Compound  Symmetry  Case  Functional  Remark  Result  experiment
Ba2RuZnO6  Fm-3m  -  HSE06  not the ground state  density of states within about 0.2 eV of the Fermi level 0.443 states/eV per atom; spin polarisation near the Fermi level 100 %; largest spin moment on one atom 1.277 μB  -
PdPt7  No. 225  +2.25% biaxial strain in the (001) plane  PBEsol  -  density of states within about 0.2 eV of the Fermi level 1.864 states/eV per atom; energy relative to the unstrained cell 10.69 meV/atom; mean in-plane stress, positive in tension 4.604 GPa  -
Ti3TaMg2C2  P3m1  -  r2SCAN  -  density of states within about 0.2 eV of the Fermi level 0.696 states/eV per atom; shear modulus (Hill average) 66.15 GPa; Young's modulus (Hill average) 165.3 GPa; elastic constant C11 242.5 GPa; elastic constant C12 42.11 GPa; elastic constant C13 57.98 GPa  -
Zr2Mn2CSi2  No. 139  -  LDA  -  formation energy -0.72 eV/atom  -
In4YLa3  No. 123  -  revTPSS  -  density of states within about 0.2 eV of the Fermi level 0.550 states/eV per atom  -
HgBaKSb  No. 215  -  TASK  -  hole mass (harmonic mean over directions) 0.387 m_e  -
Ga2Lu  No. 191  -  r2SCAN  -  density of states within about 0.2 eV of the Fermi level 0.322 states/eV per atom; mean Fermi velocity 7.896 10⁵ m/s  -
Ru2WTiSi4  No. 10  on the lattice of TiWNi2Si4  PBEsol  -  density of states within about 0.2 eV of the Fermi level 0.623 states/eV per atom  -
GaZn2La4  No. 166  -  HSE06  -  bulk modulus 38 GPa  -
Sn3Cd3Se4Te2  No. 12  -  r2SCAN  -  volume 26.8 Å³/atom  -
LiC12  -  two-dimensional crystal  SevenNet-l3i5 (machine-learned potential)  -  formation energy -0.12 eV/atom  -
PdRb2H6  No. 225  -  r2SCAN  -  volume 17.2 Å³/atom  -
Al2Fe3  No. 43  -  r2SCAN  doubtful: it includes the strain energy of another functional's geometry  formation energy -0.15 eV/atom  -
AlCoSr2  No. 160  -  PBEsol  -  lowest optical phonon at the zone centre (negative if imaginary) 71.38 cm⁻¹  -
Ta2Co  I4/mcm  -3% uniaxial strain along [110]  r2SCAN  -  lattice constant a 6.052 Å; lattice constant c 4.995 Å; density 15.29 g/cm³; mean distance to the nearest neighbour 2.560 Å; shortest distance from Co to its first shell of neighbours 2.498 Å; longest distance from Co to its first shell of neighbours 2.626 Å  unstrained Ta2Co (I4/mcm): a = 6.116, c = 4.969 Å (diffraction)
MnB4  No. 71  -  r2SCAN  -  volume 7.3 Å³/atom  MnB4 (C2/m): volume 7.33 Å³/atom (diffraction)
CoAuSn  I4/mmm  -  r2SCAN  -  volume 17.1 Å³/atom  -
AlPd2Nb  No. 194  on the lattice of HfPd2Al  HSE06  -  density of states within about 0.2 eV of the Fermi level 0.501 states/eV per atom  -
GaCuCl4  No. 2  -  r2SCAN+D3(BJ)  doubtful  hole mass (harmonic mean over directions) 3.705 m_e  -
SnTi2O  No. 194  -  r2SCAN  -  reflectance at 589 nm 53.48 %; refractive index at 589 nm 2.529; extinction coefficient at 589 nm 3.048; refractive index at 193 nm 0.950; extinction coefficient at 193 nm 2.364  -
Cu2GeSe3  Fdd2  at 6 GPa  PBEsol  -  longest distance from Se to its first shell of neighbours 2.449 Å; change in volume -6.940 %  -
monoclinic TaBiBa2O6  -  -0.75% uniaxial strain along [001]  HSE06  -  lattice constant a 10.42 Å; lattice constant b 6.057 Å; lattice constant c 6.047 Å; density 8.079 g/cm³; mean distance to the nearest neighbour 2.163 Å; shortest distance from Ta to its first shell of neighbours 1.991 Å  -
OsRbCsCl4Br2  No. 119  -  PBEsol  -  elastic constant C13 9.01 GPa; elastic constant C33 17.38 GPa; elastic constant C44 7.89 GPa; largest spin moment on one atom 1.220 μB; Poisson's ratio (Hill average) 0.275; longitudinal speed of sound in a polycrystal 2.181 km/s  -
Co3Re  No. 194  -  LDA  doubtful: it includes the strain energy of another functional's geometry  formation energy -0.12 eV/atom  -
Hf2SSe3  P3m1  -  GW (G₀W₀@PBE)  -  calculated band gap 1.17 eV  Hf2SSe3 (alloy, P-3m1): band gap 1.35 eV (300 K, optical absorption edge)
Zn4TaSc  No. 186  -  r2SCAN  -  density 8.719 g/cm³; mean distance to the nearest neighbour 2.646 Å; lattice constant a 5.116 Å; lattice constant c 8.192 Å; mean distance from the Ta site to its 16 nearest neighbours 3.008 Å  -
MgMoN2  R-3m  -  r2SCAN+D3(BJ)  -  formation energy -0.87 eV/atom  -
TaNbN2  Imm2  +2.4% biaxial strain in the (001) plane  r2SCAN  -  volume 11.2 Å³/atom  -
Cr2Mo2C3  No. 12  +0.75% uniaxial strain along [010]  PBEsol  -  volume 10.3 Å³/atom  -
RuZn  P4/mmm  on the lattice of FeZn  r2SCAN  -  density of states within about 0.2 eV of the Fermi level 1.152 states/eV per atom; mean Fermi velocity 4.442 10⁵ m/s  -
Sn2NiCoCa  No. 119  -  PBEsol  -  lowest optical phonon at the zone centre (negative if imaginary) 56.75 cm⁻¹  -
A15 PtCr3  -  +2.25% biaxial strain in the (111) plane, other dimensions held  PBEsol  -  density of states within about 0.2 eV of the Fermi level 1.518 states/eV per atom; energy relative to the unstrained cell 21.82 meV/atom; mean in-plane stress, positive in tension 12.21 GPa  -